Computed values

* ordered Cd0.5Zn0.5SnO2 (P4mm), pressure: 3 GPa: HSE06@PBE calculated smallest direct gap 1.629 eV
* ordered SrZr0.5Ti0.5O3 (I4/m), biaxially strained by +3% in the (110) plane: PBE0 calculated smallest direct gap 4.811 eV
* AlBN2 (P3m1): rev-vdW-DF2 calculated smallest direct gap 2.801 eV
* In7P5As2 (R3m), -2.4% uniaxial strain along [0001]: PBEsol calculated smallest direct gap 0.234 eV
* BaCaTi2O6 (P4/mmm): AM05 calculated smallest direct gap 2.044 eV
* Hf2ScKO6 (Amm2), pressure: 15 GPa: r2SCAN calculated smallest direct gap 4.285 eV
* cubic TiBaO3, biaxially strained by +3% in the (001) plane: HSE06 calculated smallest direct gap 3.035 eV; vs experimental value: unstrained TiBaO3 (Pm-3m): band gap 3.41 eV (thermal gap from high-temperature equilibrium conductivity (above 600 C), conductivity minimum vs PO2)
* ZrAl2SrO6 (I-42m), pressure: 2.5 GPa: PBEsol calculated smallest direct gap 2.818 eV
* Ga4SeS3, sheet, +1.6% uniaxial strain in its plane, at right angles to a shortest lattice vector, other dimensions held: PBEsol calculated smallest direct gap 2.280 eV
* SnCs2Se3 (C2/m): LDA calculated smallest direct gap 1.667 eV
* BaPbTi2O6 (I4/mmm), on the lattice of SrPbTi2O6: PBE calculated smallest direct gap 1.893 eV
* B2NP (P3m1): PBEsol (remark: doubtful: the gap is so narrow that the bands may be crossed or inverted) calculated smallest direct gap 0.879 eV
* PtZrS4 (P2/m), biaxially strained by -1% in the (100) plane: GW (G0W0 from PBE) calculated smallest direct gap 1.320 eV
* ZrSi3O8 (R3m), pressure: 1 GPa: HSE06@PBE calculated smallest direct gap 6.136 eV
* KMgAs (P4/nmm): HSE06 calculated smallest direct gap 2.087 eV
* CaF2 (Pnma), uniaxial strain ∥ [010]: -3%: HSE06@PBE calculated smallest direct gap 10.09 eV; vs experimental value: unstrained CaF2 (Fm-3m): smallest direct gap 12.1 eV (far-UV reflectance)